1. tetragonal intermetallic PrCu₂Sn₂ (#129): MACE-MPA-0 (machine-learned potential) cell volume per atom 21.5 Å³/atom
2. tetragonal intermetallic TaNb₃Mn₂In₂ (#139): r2SCAN cell volume per atom 17.0 Å³/atom
3. tetragonal PuOCl (plutonium oxychloride) (#129): PBEsol cell volume per atom 17.2 Å³/atom [experiment: volume 18.22 Å³/atom (diffraction)]
4. Sc5Pt4Zn (P4/mmm): r2SCAN cell volume per atom 17.8 Å³/atom
5. PtPd4 (I4/m): r2SCAN cell volume per atom 15.0 Å³/atom
6. orthorhombic silver cobalt nickel fluoride AgCo₂NiF₈ (#65): PBEsol (remark: not the ground state) cell volume per atom 12.1 Å³/atom
7. tetragonal Ag₄Ge₃Si₅Zr₄ (#121): r2SCAN cell volume per atom 17.4 Å³/atom
8. monoclinic intermetallic Mg₂Au (#12): PET-MAD-S 1.6 (machine-learned potential) cell volume per atom 18.5 Å³/atom [experiment: Mg2Au (Pnma): volume 18.99 Å³/atom (diffraction)]
9. monoclinic intermetallic Ti₃TaNb (#12): PBEsol cell volume per atom 17.0 Å³/atom
10. orthorhombic In₃N₂P (#44): r2SCAN+D4 cell volume per atom 18.3 Å³/atom
11. triclinic ordered V₂Al₂.₅Ga₀.₅ (#2): PBEsol cell volume per atom 14.3 Å³/atom
12. rhombohedral copper silver indium telluride CuAg₃In₄Te₈ (#160): r2SCAN cell volume per atom 33.1 Å³/atom